With r2SCAN meta-GGA, we obtain for MgPt3 (I4/mmm) a formation energy of -0.5 eV atom⁻¹. In the lab, MgPt3 (Pm-3m) shows a formation enthalpy of -178 kJ/mol, or -0.461 eV per atom (at 298 K, by solution calorimetry).

With evGW@r2SCAN, we obtain for BeCu2GeS4 (I-4) a calculated band gap E_g of 2.5 eV.

With MACE-MPA-0 (machine-learned potential), we obtain for SmAgO2 (R-3m) a volume per atom of 15 Å³/atom.

Calculations on 2H delafossite CrCuO2 ((0001)-plane biaxial strain: +1.5%, cell clamped out of plane) with GGA-PBEsol yield an average nearest-neighbor distance of 1.882 Å, a shortest Cr–X distance (X in the first shell) of 1.996 Å and a maximum distance from Cr to its first-shell neighbors of 1.996 Å.

Calculations on MgHg2ZnTe4 (R3m) (R3m order with 20% unlike pairs) with PET-MAD-S 1.6+D3(BJ) (machine-learned potential) yield an energy relative to the R3m ordering with 40% unlike pairs of 2.477 meV atom⁻¹.

Calculations on Rb3AsS4 (I-43m) with PET-MAD-S 1.6 (machine-learned potential) yield a volume per atom of 32 Å³/atom.

Calculations on MnGa4CuSe8 (R3m) (under biaxial strain of +4.5% in the (0001) plane) with SevenNet-0 (machine-learned potential) yield a volume per atom of 23 Å³/atom.

Calculations on wurtzite HgSe (P63mc) with GGA-PBEsol yield a bulk modulus of 53 GPa. In experiments on HgSe (F-43m), the bulk modulus is 51.66 GPa (ultrasonic elastic constants).